Formula	Space group	Case	observed	Theory	Result
6R-lead(II) iodide	R3̄m, no. 166	ultrathin sheet, thickness of 2 layers	PbI2 (P63mc): optical gap 2.58 eV (nanostructure, 3 layers, 3 nm, 4 K, exciton photoluminescence peak wavelength)	HSE06	theoretical smallest valence-to-conduction band gap at the same k-point 3.224 eV
Al₃InMg₂O₈	Cm, no. 8	neutral oxygen-site vacancy (VO) (site 7 of 8), relative to the pure elements, supercell of 56 atoms	-	PBE	E_form 6.14 eV
rocksalt magnesium oxide	-	(110) slab, slab thickness = 11.9 Å	MgO (Fm-3m): electron affinity 1 eV	HSE06@PBE	electron affinity (EA) 2.27 eV
Cd₂SeTe	P3m1, no. 156	(112̄0) slab, slab thickness = 4.4 Å	-	PBEsol	average distance from each atom to its closest neighbor 2.614 Å; film thickness (nucleus to nucleus) 2.980 Å; shortest interatomic distance 2.566 Å